Calculated properties

| Formula | Symmetry | System | experimental value | Method | Remark | Computed band gap Eg [eV] |
|---|---|---|---|---|---|---|
| tetragonal ordered CdTe₀.₂Se₀.₈ | I-4, No. 82 | - | CdTe0.2Se0.8 (alloy, P63mc): band gap = 1.56 eV (film, optical absorption) | HSE06 | - | 1.49 |
| orthorhombic ZnGdCsTe₃ | Cmcm, No. 63 | - | optical gap = 2.13 eV (at an unstated temperature, by optical absorption, on a single crystal) | HSE06 | - | 2.19 |
| orthorhombic InSbSe₃ | Pnma, No. 62 | - | band gap = 0.92 eV (optical measurement) | G0W0 with spin-orbit coupling | - | 1.64 |
| FeGe15Te8Se8 | P1 | - | - | HSE06 | - | 0.89 |
| monoclinic Ti₂La₂SiO₉ | C2/m, No. 12 | - | - | an optimally tuned hybrid with spin-orbit coupling | - | 4.75 |
| PbTm2Se4 | Pnma | - | - | HSE06 | 4f levels left out | 2.63 |
| monoclinic Cd₂HgTe₃ | Cc, No. 9 | - | - | HSE06 | - | 1.01 |
| tetragonal GaCu₂BO₄ | I-4, No. 82 | - | - | HSE06 | - | 1.58 |
| trigonal Mg₃₂Bi₁₅SbO₇₂ | P3, No. 143 | - | - | HSE06 | - | 2.90 |
| chalcopyrite CdSiAs2 | I-42d | start: r²SCAN | band gap = 1.55 eV (chalcopyrite, 298 K, direct) | GW (G₀W₀@r2SCAN) | - | 1.49 |
| hexagonal Ga₃Lu₅ | P6₃/mcm, No. 193 | - | - | r2SCAN | - | 0.00 |
| orthorhombic Os₂Ho₅Te₂ | Cmce, No. 64 | - | - | r2SCAN | 4f levels left out | 0.00 |
| triclinic TiIn₇Cd₈Cs₈F₄₈ | P-1, No. 2 | - | - | HSE06 | - | 1.99 |
| Mg16Hf7MoO32 | C2/m | - | - | HSE06 | - | 2.23 |
| MgMoO4 | P-1 | - | MgMoO4 (C2/m): optical gap = 4.97 eV (the energy at which the edge's Urbach tails converge, from 100 to 500 K, by optical absorption, on a single crystal) | r2SCAN | - | 2.98 |
| TiCo4Al3 | I4/mmm | - | - | r2SCAN | - | 0.00 |
| Cd11Ti(CN2)12 | C2/m | - | - | B3LYP | - | 1.53 |
| trigonal Ag₂SrSe₂ | P-3m1, No. 164 | - | - | DD-RSH-CAM with spin-orbit coupling | - | 1.79 |
| monoclinic Sn₈MoO₄₀S₇ | C2, No. 5 | - | - | r2SCANh | - | 4.49 |
| monoclinic Cu₂GeS₃ | - | - | band gap = 1.65 eV (powder, 295 K, quantum-efficiency edge) | HSE06 | - | 1.24 |
| monoclinic WTiO₅ | C2/c, No. 15 | - | - | HSE06 | - | 3.96 |
| monoclinic Ba₅Ge₂N₆ | C2/c, No. 15 | - | - | HSE06 | - | 2.30 |
| β-LaSc3(BO3)4 | R32 | - | - | HSE06 | - | 6.39 |
| tetragonal ordered Mg₀.₂₅Cd₀.₅Zn₀.₂₅S | I-42m, No. 121 | - | - | DD-r2SCANH with spin-orbit coupling | - | 3.54 |
| Ag8Cd16Al8TeS31 | Cm | - | - | r2SCANh | - | 2.25 |
| rhombohedral ordered GeTe₀.₅Se₀.₅ | R-3m, No. 166 | - | - | HSE06 | - | 0.49 |
| tetragonal HgAg₂SiSe₄ | I-42m, No. 121 | - | - | HSE06 | - | 0.93 |
| trigonal V₄Ti₂O₉ | P-3c1, No. 165 | - | - | r2SCAN+rVV10 | - | 0.72 |
| RbCu2TaTe4 | Ama2 | - | - | DD-r2SCANH with spin-orbit coupling | - | 1.99 |
| trigonal GaGeSe₃ | P-31m, No. 162 | - | - | DD-r2SCANH with spin-orbit coupling | - | 1.43 |
| orthorhombic Al₃AgAs₂Te₂ | Cmm2, No. 35 | - | - | HSE06 | - | 1.57 |
| hexagonal YGaO3 | P63cm | - | - | HSE06 | - | 4.75 |